{"compound": "CrVP2", "space_group": "Imm2, No. 44", "method": "DFT-LDA", "N(E) within ~0.2 eV of E_F [states/eV per atom]": 0.583, "Fermi-surface average of v_F [10⁵ m/s]": 2.997}
{"compound": "(1 1 0) CuBS2 surface", "space_group": "I-42d, No. 122", "system": "7.0 Å thick film", "method": "DFT (PBE)", "calculated minimum direct band gap [eV]": 1.502, "experimental value": "bulk CuBS2 (I-42d): band gap = 3.61 eV (powder, UV-Vis diffuse reflectance)"}
{"compound": "zinc-blende ZnS", "space_group": "F-43m, No. 216", "method": "DFT (r2SCAN)", "calculated max. energy gap near E_F [eV]": 2.703, "calculated ε(lowest unoccupied) − ε(highest occupied) [eV]": 2.703, "experimental value": "band gap = 3.7 eV (sphalerite, 0 K)"}
{"compound": "HfZrN2", "space_group": "I41/amd", "system": "(001) surface, 6.8 Å film", "method": "vdW-DF-cx", "remark": "doubtful: it includes the strain energy of another functional's geometry", "surface energy γ [J/m²]": 1.9}
{"compound": "IrCo4", "space_group": "C2/m, No. 12", "method": "DFT (PBE)", "formation enthalpy [eV per atom]": 0.0}
{"compound": "Ti2CSn MAX phase", "space_group": "P63/mmc", "system": "under +1.6% of biaxial strain in the (0001) plane (on the ordered crystal's own axes)", "method": "DFT (PBEsol)", "N(E) within ~0.4 eV of E_F [states/eV per atom]": 0.496}
{"compound": "ordered Ge1.5Si1.5N4", "space_group": "C2, No. 5", "system": "V_Si (q = 0) defect (site 1 of 2), relative to the pure elements, supercell of 28 atoms", "method": "WC", "remark": "doubtful: it includes the strain energy of another functional's geometry", "formation energy [eV]": 10.3}
{"compound": "Re3As2S3", "space_group": "P-62m, #189", "system": "neutral antisite sulfur on the rhenium sublattice, calculated in a cell of 24 atoms", "method": "DFT (PBEsol)", "average outward displacement of the defect's nearest neighbors [Å]": 0.070, "maximum host-atom displacement [Å]": 0.138}
{"compound": "ordered Sn0.375Ge0.625S0.375Se0.625", "space_group": "Pm, No. 6", "system": "2D form, 1 monolayer", "method": "HSE06@PBE", "remark": "doubtful", "electron affinity χ [eV]": 3.7}
{"compound": "hafnium dioxide (HfO2)", "space_group": "C2/m, No. 12", "system": "(1 0 0)-oriented surface, 12.6 Å thick film", "method": "DFT (PBE)", "electron affinity χ [eV]": 2.2, "experimental value": "HfO2 (phase not stated): electron affinity = 2.5 eV"}
{"compound": "C15 ZrV2", "space_group": "Fd-3m", "system": "neutral Zr-on-V antisite, 24-atom cell, Zr-rich", "method": "PET-OMAD-S (machine-learned potential)", "formation energy [eV]": 0.5}
{"compound": "(1 1 1) Cu3Au-type VPt3 surface", "system": "9.0 Å thick film", "method": "DFT (PBE)", "surface energy γ [J/m²]": 1.7}